Computed values

PBE+U predicts that Co3VCa6O12 (space group C2) has a volume of 11.5 Å³/atom.
PBEsol gives SnZrCa2O6 (space group Fm-3m) a volume of 13.4 Å³/atom.
MACE-MPA-0 (machine-learned potential) predicts that MoTaN2 (space group P-6m2) has a volume of 10.5 Å³/atom.
revTPSS predicts that NbW3 (space group P2/m) has a volume of 16.2 Å³/atom.
PBEsol predicts that ScMgS2I (space group I-4m2) has a volume of 26.2 Å³/atom.
RPBE+D3 gives BiBe2Cl (space group P3m1) a volume of 21.0 Å³/atom.
PBEsol predicts that WTaGe2Si2 (space group Cm) has a volume of 14.6 Å³/atom.
MACE-MPA-0 (machine-learned potential) gives Cs2Ba2Cl3Br3 (space group P-4m2) a volume of 47.0 Å³/atom.
GFN1-xTB (tight binding) gives wurtzite SiGe (space group P63mc) (-2.25% uniaxial strain along [1-100]) a volume of 22.9 Å³/atom.
EAM (force field) gives PtNi2 (space group I4/mmm) a volume of 11.8 Å³/atom.
PBEsol gives ZrSi5C6 (space group P3m1) a volume of 11.3 Å³/atom.
PBE gives CrNbN2 (space group Pmm2) ([001] axis strained uniaxially by +1.2%) a volume of 9.7 Å³/atom.
PET-OMat-S (machine-learned potential) predicts that ceria (CeO2) (space group Fm-3m) has a volume of 13.6 Å³/atom. When it is measured, the volume is 13.18 Å³/atom (298 K, diffraction).
PET-OMat-S (machine-learned potential) gives half-Heusler PtTiGe a volume of 17.9 Å³/atom.
PBE gives PbBaCs2Cl6 (space group P4/mmm) a volume of 41.1 Å³/atom.
LDA gives ZnSr3O4 (space group Pm-3m) a volume of 14.8 Å³/atom.
PET-OMat-S (machine-learned potential) gives ScBi2FeO6 (space group R3) (-0.75% uniaxial strain along [0001]) (remark: not the ground state) a volume of 13.4 Å³/atom.
PBEsol gives HfTiO4 (space group Pmmn) (at 8 GPa) a volume of 9.9 Å³/atom.
MACE-MPA-0+D3(BJ) (machine-learned potential) gives H2SeO4 (space group P212121) (-0.5% uniaxial strain along [010]) a volume of 12.1 Å³/atom. Experimentally, unstrained H2SeO4 (P212121) has a volume of 11.54 Å³/atom (diffraction).
MACE-MPA-0 (machine-learned potential) gives MnFeNi6 (space group P4/mmm) (+2.4% biaxial strain in the (110) plane) a volume of 11.7 Å³/atom.
Stillinger-Weber (force field) gives Cd5STe4 (space group R3m) ([11-20] axis strained uniaxially by +0.8%) a volume of 32.1 Å³/atom.
LDA predicts that Ge2SSe (space group P2_1/c) has a volume of 20.5 Å³/atom.
RPBE predicts that B2 MnNi has a volume of 12.8 Å³/atom. As measured, MnNi (Pm-3m) has a volume of 13.23 Å³/atom (diffraction).
PBE+U predicts that MnCrSr3O7 (space group Aea2) has a volume of 12.6 Å³/atom.